(010) monoclinic PtNiLa2O6 surface (P21/c, monoclinic), 5.7 Å thin film by HSE12s -> total magnetic moment per atom 0.20 μB per atom
Sr6Ga9Al13Zn2 (C222), far pair by hybrid DFT (HSE06) (remark: doubtful: it includes the strain energy of another functional's geometry) -> pair binding energy (negative = bound) 0.075 eV
Sr2SnO4 (P42/ncm), Fe substituting for Sn, 1 in 4 by DFT (r2SCAN) -> calculated widest gap in the density of states around EF 0.578 eV, calculated energy separation between the highest filled and lowest empty states 0.578 eV [experimental value: undoped Sr2SnO4 (Cmce): optical gap = 4.6 eV (roughly, at an unstated temperature, by optical absorption)]
(10-11) trigonal BiNa2Cs surface (P-3m1, trigonal), 8.9 Å thin film by hybrid DFT (HSE06) -> IP 2.86 eV
rock-salt YS (Fm-3m), (001) surface, 13.6 Å film by PET-OMat-S (machine-learned potential) -> E_surf 0.45 J/m^2
monoclinic PtSnS3Te (Cm, monoclinic), bismuth dopant on a tellurium site (Bi_Te) (site 1 of 2), 1 of 4 replaced by DFT (r2SCAN) -> average DOS within approximately ±0.4 eV of the Fermi level 0.194 states/eV per atom
(111) L12-ordered Pt3Cr surface, 4.5 Å thin film by r2SCAN+SOC (remark: doubtful) -> total magnetic moment per atom 0.77 μB per atom
tetragonal InZn2Rh4Mg (P4/mmm, tetragonal), cadmium dopant on a magnesium site (Cd_Mg), 1 of 4 replaced by DFT (r2SCAN) -> average DOS within approximately ±0.4 eV of the Fermi level 0.485 states/eV per atom
(110) monoclinic dipotassium pentaselenide surface (C2/m, monoclinic), 12.3 Å thin film by LAK -> IP 3.65 eV
(101) tetragonal Co4LaCaAs4 surface (P4/mmm, tetragonal), 14.8 Å thin film by vdW-DF2 (remark: doubtful: it includes the strain energy of another functional's geometry) -> E_surf 0.59 J/m^2
rutile molybdenum(IV) oxide (P42/mnm, tetragonal) by DFT (PBEsol) -> total magnetic moment per atom 0.62 μB per atom
(010) orthorhombic InZr4Sc surface (Cmmm, orthorhombic), 14.1 Å thin film by DFT (r2SCAN) -> average DOS within approximately ±0.2 eV of the Fermi level 1.497 states/eV per atom
rhombohedral AgIr3Sc4 (R-3m, rhombohedral), neutral iridium-on-silver antisite (Ir_Ag), 32-atom supercell, referenced to the pure elements by PET-MAD-S 1.6 (machine-learned potential) -> defect formation enthalpy ΔHf -1.61 eV
Sr2NiAuN (P4/mmm) by r2SCAN+SOC -> average DOS within approximately ±0.4 eV of the Fermi level 0.498 states/eV per atom
monoclinic Al2In4B2SbAs7 (Cm, monoclinic) by DFT (PBEsol) -> average volume per atom 23.5 Å3/atom
In6AlP2As5 (Cm), neutral In-on-P antisite (next to 4 In), 42-atom cell, from the pure elements by BEEF-vdW (remark: doubtful: it includes the strain energy of another functional's geometry) -> defect formation enthalpy ΔHf 2.61 eV
tetragonal In3FeSc4 (P4/mmm, tetragonal) by PET-OMat-S (machine-learned potential) -> average volume per atom 20.7 Å3/atom
orthorhombic AlGa4Y (Pmma, orthorhombic) by DFT (r2SCAN) -> cell parameter along the b axis 4.083 Å, unit cell dimension c 8.843 Å
(110) tetragonal GaRuMg surface (I4mm, tetragonal), 6.7 Å thin film by HSEsol+SOC -> calculated bandgap energy 0.00 eV
(010) monoclinic Cd3SSeTe surface (Cc, monoclinic), 11.3 Å thin film by DFT (LDA) -> calculated minimum direct band gap 1.090 eV
(10-11) B35 iron monogermanide surface, 7.7 Å thin film by hybrid DFT (HSE06) -> average DOS within approximately ±0.2 eV of the Fermi level 0.260 states/eV per atom, spin polarisation near the Fermi level -8.23 %, largest local magnetic moment (spin contribution) 2.757 Bohr magnetons
tetragonal AlSc2Y (P4/mmm, tetragonal), neutral scandium-on-aluminum antisite (Sc_Al), 32-atom supercell, referenced to the pure elements by SCAN+rVV10 (remark: doubtful: it includes the strain energy of another functional's geometry) -> defect formation enthalpy ΔHf 1.56 eV
(010) monoclinic AlGaSc2N4 surface (C2/m, monoclinic), 7.7 Å thin film by HISS -> calculated bandgap energy 2.52 eV
monoclinic In2Cu2PbMg2 (C2/m, monoclinic) by DFT (PBEsol) (remark: doubtful: the cell and its end members may not have kept one structure) -> enthalpy of mixing ΔH_mix from the Cmmm end members Mg3Cu2In2 and Pb3Cu2In2 -19.49 meV/atom